Simulation summary

* trigonal CaI2 (P-3m1, no. 164): revPBE (remark: it relaxed far from the starting structure) lattice parameter along the a axis 4.634 Å, c-axis length 9.402 Å [measured: a = 4.48, c = 6.96 Å (diffraction)]
* wulfenite (PbMoO4): r2SCAN+D3 (remark: D3 may have made this false; the highest of several in any direction) ω_LO(Γ) 897 cm^-1
* calcite-type GaBO3: r2SCAN0 calculated VBM–CBM gap 7.8 eV
* Sn2P2Se6 (P21/c), on the r2SCAN+rVV10 structure: B3LYP (remark: it relaxed far from the starting structure) calculated direct gap E_g^dir 2.38 eV [measured: band gap 1.73 eV (single crystal)]
* orthorhombic CsB3O5 (P212121, no. 19): BEEF-vdW lattice parameter along the a axis 6.174 Å, b-axis length 8.609 Å, c-axis length 9.848 Å [measured: a = 6.213, b = 8.521, c = 9.17 Å (diffraction, on the paper's own axes)]
* skutterudite CoSb3: B3LYP calculated VBM–CBM gap 0.8 eV [measured: band gap 0.23 eV (skutterudite)]
* chalcopyrite ZnSnAs2 (I-42d, no. 122): vdW-DF3-opt2 G (polycrystalline average) 30.8 GPa, isotropic modulus of elasticity E 78.2 GPa, ν_iso 0.269, elastic tensor component C11 82.6 GPa, elastic tensor component C12 43.1 GPa, elastic tensor component C13 42.6 GPa [measured: Young's modulus 98 GPa]
* B1 LuN: r2SCAN+D3 lattice parameter along the a axis 4.720 Å [measured: a = 4.766 Å (rock-salt)]
* monoclinic CuP2 (P21/c, no. 14): r2SCAN atomic volume 16 Å3/atom [measured: volume 16.14 Å³/atom (diffraction)]
* cubic BeTe (F-43m, no. 216): HSE06 enthalpy of formation -0.5 eV atom⁻¹
* hcp Cd: r2SCAN energy required to separate the solid into free neutral atoms 1.08 eV atom⁻¹ [measured: cohesive energy 1.16 eV per atom (hcp, 0 K)]
* tetragonal Tl4PbTe3 (I4/mcm, no. 140): PBE0 lattice parameter along the a axis 8.940 Å, c-axis length 13.377 Å [measured: a = 8.856 Å (tetragonal)]
* chalcopyrite CuAlS2: r2SCAN0 lattice parameter along the a axis 5.319 Å, c-axis length 10.441 Å [measured: a = 5.323, c = 10.44 Å (chalcopyrite, 298 K)]
* rock-salt ZrC (Fm-3m, no. 225): LAK atomic volume 13 Å3/atom [measured: volume 12.98 Å³/atom (298 K, diffraction)]
* monoclinic Sr2YTaO6 (P21/c, no. 14): BLYP atomic volume 15 Å3/atom [measured: volume 14.04 Å³/atom (293 K, diffraction)]
* skutterudite CoAs3 (Im-3): MS2 calculated VBM–CBM gap 0.3 eV [measured: band gap 0.25 eV (skutterudite, approximate)]
* ReO3-type ScF3: r2SCAN enthalpy of formation -4.3 eV atom⁻¹ [measured: formation enthalpy -389.4 kcal/mol (298 K)]
* B1 LiBr: r2SCAN elastic tensor component C33 51.6 GPa, elastic tensor component C44 22.4 GPa, elastic tensor component C66 22.4 GPa [measured: C44 19.1 GPa (single crystal, 298 K)]
* B2 YRh (Pm-3m, no. 221): revPBE+D3 lattice parameter along the a axis 3.376 Å [measured: a = 3.41 Å (CsCl type, 298 K)]
* herzenbergite (SnS): r2SCAN b-axis length 3.957 Å, c-axis length 4.553 Å [measured: b = 11.192 Å (orthorhombic, XRD, on the paper's own axes)]
* monoclinic Ga4SnSe7 (Pc, no. 7): B3LYP calculated direct gap E_g^dir 2.69 eV [measured: band gap 2.55 eV (monoclinic, single crystal)]
* β-Ti3Au: HSEsol enthalpy of formation -0.4 eV atom⁻¹
* KSb5S8 (Pc): LDA enthalpy of formation -0.4 eV atom⁻¹
* natisite-type Li2TiGeO5: B3LYP lattice parameter along the a axis 6.638 Å, c-axis length 4.495 Å [measured: a = 6.611, c = 4.437 Å (X-ray powder diffraction)]